DFT results

Compound	Symmetry	Case	Functional	Remark	Result	experimental value
BaSr2Ti3O9	P-3m1	Ni substituting for Ti (site 1 of 2), 11.1% Ni	HSEsol	-	calculated widest gap near the Fermi level 2.210 eV; calculated gap between filled and empty levels 2.210 eV	-
PdSbSe	P2$_1$3	-	DFT (PBEsol)	-	volume 21.0 Å³/atom	volume = 21.08 Å³/atom (diffraction)
AlRu$_2$Nb	P4/mmm	neutral missing Ru atom, 32-atom cell	r2SCAN meta-GGA	-	density of states within about 0.4 eV of the Fermi level 0.307 states/eV per atom	-
PtS$_2$	P$\bar{3}$m1	2D sheet, 1 layer	DFT-LDA	doubtful: it includes the strain energy of another functional's geometry	energy of formation -0.46 eV/atom	-
CrTiCuS$_4$	Imma	-	DFT-LDA	doubtful: it includes the strain energy of another functional's geometry	energy of mixing from CuTi2S4 and CuCr2S4 in the Fd-3m structure 3.238 meV/atom	-
4H-SnS$_2$	P6$_3$mc	2D sheet, 2 layers	PBE+D3(BJ)	-	hole mass (harmonic mean over directions) 0.464 m_e	-
FeNiB2	Pmn21	(010) surface, 5.1 Å film	BLYP	-	surface energy 1.76 J/m2	-
rock-salt HfN	Fm$\bar{3}$m	neutral missing Hf atom, 32-atom cell, Hf-rich	DFT (PBE)	doubtful	defect formation energy 1.84 eV	-
GaSe	-	As-on-Se substitution in a sheet, 1 in 18	DFT (PBE)	-	lattice constant a 3.836 Å; height between the outermost atoms 4.834 Å; mean distance from the doped site to its 3 nearest neighbours 2.431 Å; change in area per atom 1.024 %	-
δ′-Ti2N	I41/amd	H substituting for N, 1 in 10	PET-MAD-S 1.6 (machine-learned potential)	-	substitution energy 4.19 eV	-
GaIn$_5$Te$_6$	-	2D sheet	SCAN	-	ionization energy 5.58 eV	-
orthorhombic CaF$_2$	-	(010) surface, 5.5 Å film	DFT (PBE)	-	ionization energy 8.53 eV	CaF2 (Fm-3m): ionisation energy = 11.96 eV (printed as work function, counted from valence band top)
In$_2$GaBAl$_4$N$_8$	Cm	-	DFT (PBEsol)	-	hole mass (harmonic mean over directions) 0.720 m_e; energy of mixing from InGaAl2N4 and InBAl2N4 in the Pm structure 20.74 meV/atom	-
GaTi$_2$SeS$_2$	C2	(100) surface, 14.1 Å film	DFT (PBEsol)	-	mean distance to the nearest neighbour 2.443 Å; distance between the film's outermost nuclei 13.50 Å; shortest distance between two atoms 2.309 Å	-
HfZr2N3	I4/mmm	-	SevenNet-l3i5 (machine-learned potential)	-	lowest optical phonon at the zone centre (negative if imaginary) 115.5 cm⁻¹	-
GaAlO3	R32	-	DFT (PBEsol)	-	lattice constant a 4.894 Å; lattice constant c 13.23 Å; density 5.254 g/cm³; mean distance to the nearest neighbour 1.897 Å; mean distance from Al to its 6 nearest neighbours 1.927 Å	-